Simulation summary

ordered InGa$_{0.5}$Al$_{0.5}$S$_{3}$ [R3] | MACE-MPA-0 (machine-learned potential) | shear modulus (Hill average): 24.78 GPa | Young's modulus (Hill average): 67.35 GPa | elastic constant C11: 124.7 GPa | elastic constant C12: 73.22 GPa | elastic constant C13: 49.11 GPa | elastic constant C33: 126.2 GPa
ilmenite-type CdSnO$_{3}$, +4.5% (11$\bar{2}$0) biaxial strain | PET-MAD-S 1.6 (machine-learned potential) | volume: 13.6 Å³/atom
double perovskite Ba$_{2}$ScNbO$_{6}$ | PET-OMat-S+D3(BJ) (machine-learned potential) | volume: 14.2 Å³/atom
stannite Cu2CdSnSe4 [I-42m] | CHGNet 0.3.0 (machine-learned potential) | volume: 25.4 Å³/atom; vs experiment: volume 24.26 Å³/atom (diffraction)